Crystal & Symmetry & Case & measured & Theory & Remark & Result \\
\hline
AlAsN2O & Cc & - & - & r2SCAN+D3(BJ)-ATM & doubtful: it includes the strain energy of another functional's geometry & ΔH$_f$ -1.00 eV/atom \\
PdPtGeSi & Pmn2$_1$ & (100) surface, thickness t = 7.2 Å & - & PBE+SOC & - & electronic density of states near the Fermi level (within about 0.2 eV) 0.407 states/eV per atom \\
Sc$_3$YB$_8$ & P6/mmm & neutral C interstitial ($\mathrm{C_{i}}$), 24-atom cell, μ$_i$ = μ$_i$(pure element) & - & rev-vdW-DF2 & doubtful: it includes the strain energy of another functional's geometry & formation energy 2.20 eV \\
ordered Hf$_{0.5}$Zr$_{0.5}$S$_2$ & P2/m & two-dimensional (2D) nanosheet, 2L & - & PBE+D3(BJ) & - & cleaving energy 0.42 J/m^2 \\
AlBN$_2$ & - & C replacing N ($\mathrm{C_{N}}$) (next to 2 B) in a sheet, substituted fraction x = 1/16 & - & DFT-PBE & doubtful & total magnetic moment per cell 1 Bohr magnetons \\
Hg2SeTe & Pmc21 & (110) surface, 7.7 Å film & - & PET-OMat-S (machine-learned potential) & - & surface energy 0.08 J/m^2 \\
ZnSiN$_2$ & P3m1 & In replacing Zn ($\mathrm{In_{Zn}}$), substituted fraction x = 1/9 & - & hybrid DFT (HSE06) & - & computed max. energy gap near E$_F$ 1.608 eV; computed electronic gap between occupied and empty levels 0.000 eV \\
Ti5NiBSi2 & Amm2 & - & - & MACE-MPA-0 (machine-learned potential) & - & bulk modulus K 150 GPa \\
ordered In$_{0.5}$Ga$_{0.5}$P & P3m1 & - & - & DFT-PBEsol & - & harmonic mean of the directional hole effective masses 0.210 m_0 \\
NbVCO & R3m & - & - & DFT-PBEsol & - & electronic density of states near the Fermi level (within about 0.4 eV) 0.453 states/eV per atom \\
Ga$_4$PAs$_2$Sb & P$\bar{4}$2m & - & - & DFT-PBE & - & unit-cell edge length a 5.813 Å; unit cell dimension c 5.797 Å; mass density 4.930 g/cm3; mean NN distance 2.477 Å; average distance from Ga to its 4 nearest neighbors 2.516 Å \\
B1 ZrN & - & (001) surface, thickness t = 13.8 Å & - & revPBE & - & electronic density of states near the Fermi level (within about 0.2 eV) 0.293 states/eV per atom \\
TiGe$_2$O$_6$ & C2 & - & - & PBE0 & - & computed E$_g$ 6.75 eV \\
KGaF4 & I-4m2 & (100) surface, 3.7 Å film & - & DFT-PBEsol & - & EA 3.48 eV \\
ordered Si$_{0.75}$Ge$_{0.25}$O$_2$ & C2 & - & - & DFT-PBE & - & enthalpy of mixing ΔH$_{mix}$ from the P41212 end members SiO$_2$ and GeO$_2$ 7.305 meV per atom \\
hexagonal Rb$_3$Sb & P6$_3$/mmc & - & Rb3Sb (cubic, Li3Bi type, Fm-3m): band gap = 1.0 eV (p-type) & PW91 & - & computed E$_g$ 0.18 eV \\
Al$_5$Ga$_3$Sb$_7$As & P1 & - & - & PET-OMat-S+D3(BJ) (machine-learned potential) & - & ΔH$_f$ -0.09 eV/atom \\
CrCl$_3$ & - & two-dimensional (2D) nanosheet & - & hybrid DFT (HSE06) & - & largest local spin magnetic moment μ$_{spin}$ 2.798 Bohr magnetons \\
AlCuCl$_4$ & P$\bar{4}$2c & - & optical gap = 4.39 eV (powder, diffuse reflectance) & PBE+D3(BJ) & - & computed max. energy gap near E$_F$ 2.675 eV; computed electronic gap between occupied and empty levels 2.675 eV \\
zincblende MgO & - & (110) surface, thickness t = 8.0 Å & - & DFT (LDA) & - & mean NN distance 1.909 Å; slab thickness between the outermost nuclei 6.306 Å; shortest interatomic distance 1.859 Å \\
Zr$_3$CN$_2$ & P$\bar{3}$m1 & (10$\bar{1}$0) surface, thickness t = 8.5 Å & - & PET-MAD-S 1.6 (machine-learned potential) & - & surface energy 2.89 J/m^2 \\
ordered Hf$_{0.5}$Zr$_{0.5}$Ge & Pmmn & - & - & optB88-vdW & - & electronic density of states near the Fermi level (within about 0.2 eV) 0.369 states/eV per atom \\
GeC & P3m1 & B replacing C ($\mathrm{B_{C}}$) (site 4 of 5), substituted fraction x = 1/20 & - & DFT-PBEsol & doubtful & substitution energy E$_{sub}$ 0.70 eV \\
Zr$_2$TiHfSr$_4$O$_{12}$ & P4/m & - & - & PBEsol+U & doubtful & harmonic mean of the directional hole effective masses 2.005 m_0 \\